DFT results

fcc La (Fm-3m), (001) surface, 5.1 Å film | DFT (PBE) | work function: 2.8 eV [observed: La (A3 (hexagonal), P63/mmc): work function = 3.3 eV (thermionic emission)]
tritin tetroxide (Sn3O4) (P42/mbc) | MACE-MPA-0 (machine-learned potential) | energy of formation: -1.6 eV per atom
Cd1 In1(110) slab (P4/nmm), 4.5 Å thick | PW91 | calculated band gap: 0.0 eV
Al1 As3 Ga1 In1 (P1), substitutional Hg impurity at the Al site (site 1 of 2), 1 out of 4 | MACE-MPA-0 (machine-learned potential) | substitution energy: 1.3 eV
Fe1 Ni1 (Cmmm), substitutional Cr impurity at the Fe site (site 1 of 2), 1 out of 18 | MACE-MPA-0 (machine-learned potential) | substitution energy: 0.3 eV
aluminum tantalate (AlTaO4) (I41md) | DFT (PBEsol) | volume: 10 Å³ per atom [observed: AlTaO4 (C2/m): volume = 11.73 Å³/atom (diffraction)]
As3 Cs1 Cu4 (P4/mmm), substitutional Sn impurity at the As site (8-fold site), 1 out of 12 | DFT (PBE) | lattice constant a: 4.172 Å | lattice constant c: 10.08 Å | mean distance from the doped site to its 8 nearest neighbours: 2.732 Å | change in volume per atom: 2.083 %
CuAl2-type Ta2Ni(101) slab (I4/mcm), 9.4 Å thick | DFT-LDA | work function: 4.5 eV
In3AsSb2 (P-3m1), (10-10) surface, 7.1 Å film | r2SCAN meta-GGA (remark: doubtful) | density of states within about 0.2 eV of the Fermi level: 0.330 states/eV per atom
Mg2 S1 Se1(11-20) slab (R-3m), 5.6 Å thick | MACE-MPA-0 (machine-learned potential) | surface energy: 0.8 J/m²
bcc tungsten | DFT (PBEsol) | volume: 16 Å³ per atom [observed: volume = 15.85 Å³/atom (298 K, diffraction)]
fluorite CdF2 (Fm-3m), (111) surface, 9.5 Å film | PBE0@PBE | ionization potential: 10.4 eV [observed: CdF2 (Fm-3m): ionisation energy = 11.7 eV (photoemission threshold, Ar-sputtered and annealed surface, UPS)]
F4 Pb1 Sr1(11-20) slab (R-3m), 4.2 Å thick | DFT (PBE) | mean distance to the nearest neighbour: 2.347 Å | distance between the film's outermost nuclei: 2.274 Å | shortest distance between two atoms: 2.297 Å
Mn1 O2 Zn1(11-20) slab (P-6m2), 7.1 Å thick | DFT (PBEsol) (remark: not the ground state) | net moment: 1.2 μB per atom
Pb1 S2 Ta1 (P63/mmc), neutral S vacancy, 32-atom supercell | DFT (PBE) (remark: doubtful) | density of states within about 0.4 eV of the Fermi level: 0.335 states/eV per atom
Cd1 Mg2 O6 Zn3 (Cm) | DFT (PBEsol) | shear modulus (Hill average): 36.07 GPa | Young's modulus (Hill average): 98.83 GPa | highest zone-centre vibration of the computed cell: 579.1 cm⁻¹ | energy of mixing from MgZn2O3 and MgCd2O3 in the P3m1 structure: 11.54 meV/atom | Poisson's ratio (Hill average): 0.370 | longitudinal speed of sound in a polycrystal: 5.895 km/s
As1 In2 P1 (I-42d) | HSE06@PBE | calculated smallest direct gap: 0.813 eV
β-Sn3N4 (P63/m), (0001) surface, 5.2 Å film | DFT (PBE) | work function: 5.7 eV
S1 Se1 W1 (P3m1), isolated sheet, layer count 2 | r²SCAN+D3(BJ) | mean distance to the nearest neighbour: 2.450 Å | height between the outermost atoms: 9.541 Å | mean spacing of the layers: 6.256 Å
copper monotelluride (CuTe) (Fm-3m), (110)-oriented surface, 3.8 Å thick | PBE+D3(BJ) | density of states within about 0.2 eV of the Fermi level: 1.154 states/eV per atom
Cd1 Mg2 O4 Zn1 (Cm) | DFT (PBE) | energy of formation: -1.9 eV per atom
HfNbO4 (P-4m2), In substituting for Hf, 1 in 4 | PET-MAD-S 1.6 (machine-learned potential) | substitution energy: 4.4 eV
CdSnAs2 (R-3m), (11-20) surface, 4.0 Å film | DFT-LDA | electron affinity: 4.1 eV [observed: CdSnAs2 (I-42d): electron affinity = 4.9 eV]
As2 Ca1 Pd2, slab cut parallel to the (100) plane, ca. 9 Å thick, in the ordered crystal's own setting | DFT (PBE) (remark: doubtful) | density of states within about 0.2 eV of the Fermi level: 0.427 states/eV per atom
Ag1 Na1 O6 Rb2 Ti2 (C2) | DFT (PBEsol) | calculated band gap: 2.3 eV
cubic silver oxide(111) slab (Pn-3m), 10.9 Å thick | RPBE | calculated band gap: 0.4 eV [observed: Ag2O (Pn-3m): optical gap = 1.34 eV (roughly, from a Tauc plot that assumes an indirect gap, at an unstated temperature, by diffuse reflectance, on a powder)]
Ge1 O8 Si1 Sn2 (Pmmm), neutral Ge antisite on the Sn site (site 1 of 2), relative to the pure elements, supercell of 24 atoms | PBEsol+D3(BJ) (remark: doubtful: it includes the strain energy of another functional's geometry) | defect formation energy: 0.1 eV
delta-titanium nitride, substitutional As impurity at the N site, 1 out of 16 | PET-OMAD-S (machine-learned potential) | substitution energy: 5.6 eV
Cd1 Hg1 S1 Te1 (P3m1) | DFT (PBEsol) | energy of formation: -0.3 eV per atom
Co1 Fe1 Ni1 (I4mm), neutral Co vacancy, 27-atom supercell | DFT (PBEsol) | mean outward shift of the defect site's first shell of neighbours: -0.009 Å | largest shift of a host atom: 0.020 Å
1T-hafnium disulfide (P-3m1), isolated sheet, layer count 3 | PBE+D3(BJ) | cleavage energy: 0.4 J/m²
Cu2 O2 Sr1 (I41/amd), substitutional F impurity at the O site, 25% F substitution | DFT (PBE) | lattice constant c: 10.38 Å | mean distance from the doped site to its 2 nearest neighbours: 2.519 Å | change in volume per atom: 8.515 %